GaCuGeS4 in #82 by r²SCAN => crystallographic density Dx 3.93 g/cm^3, E_hull (compound itself excluded from the hull) 2 meV/atom, E_coh per atom 3.76 eV atom⁻¹ [lab value: GaCuGeS4 (tetragonal): density = 3.83 g/cm³ (directly measured)]
MnNi3Na6Sb2O12 in #3 by derived from displacements and Berry phases for the dielectric response (r²SCAN+U) => mean polar phonon frequency 308 cm-1
ZnSb2O6 in P42/mnm by r²SCAN with the gap of HSE06, with independent particles => 248 nm k value of the film 0.28, film RI at 248 nm 2.20
AlTa3 in #63 by r²SCAN => bandwidth of hyperbolic dispersion 0.00 eV, CIE 1976 a,b chroma 4, lightness L* 79, color coordinate a* -1, b* 4, lowest of the three principal plasma energies 2.62 eV
La2Rh4Zn3 in Cmce by r²SCAN with the coupling to phonons => Sommerfeld constant from r2SCAN with any spin-orbit coupling correction included 12.97 mJ/(mol K²)
Bi4InLa2 in #115 by r²SCAN+rVV10, for the best-conducting or the mean polarisation (remark: above a zero of ε1 at 1.33 eV that is too damped to count) => first plasmon energy Ep (best-conducting or mean polarisation) 12.51 eV
Ba3Si4P6 in P21/m, (010) surface by r²SCAN+rVV10 => γ_surf 0.93 J/m2
ZnBa6Li2 in #69 by LDA => shear modulus G 9 GPa, Young modulus 21 GPa
cesium telluride in #62 by strained cells' stresses (r²SCAN) => longitudinal modulus CL as entered in AMSET 16 GPa
chalcopyrite SnMgAs2 by r²SCAN+rVV10 => shear modulus G 25 GPa, Young modulus 64 GPa
Bi2TeSe2 in R3m by HSE06+D3 => calculated minimum direct band gap 0.51 eV, crystallographic density Dx 8.12 g/cm^3, E_hull (compound itself excluded from the hull) -1 meV/atom [lab value: Bi2TeSe2 (tetradymite structure, R-3m): density = 7.94 g/cm³ (from X-ray cell); Bi2TeSe2 (alloy, R-3m): band gap = 0.25 eV (ARPES at 10-80 K)]
SnTiSb in #70 by GGA-PBEsol => shear modulus G 57 GPa, Young modulus 142 GPa
Ba7Mo4O19 in C2/m by r²SCANh => clamped-ion dielectric permittivity ε(∞) 4.39, lowest optical phonon frequency ω_opt(Γ) -35 cm-1, highest zone-centre phonon wavenumber with the longitudinal-optical (LO) correction 857 cm-1
spinel Rh2MnO4 by r²SCAN+U => cell volume per atom 11.5 Å^3/atom
kotulskite (palladium monotelluride) in #194 by r²SCAN => magnetization M 0.00 Bohr magnetons per atom
Ti5O in #15 by r²SCAN => cell volume per atom 14.9 Å^3/atom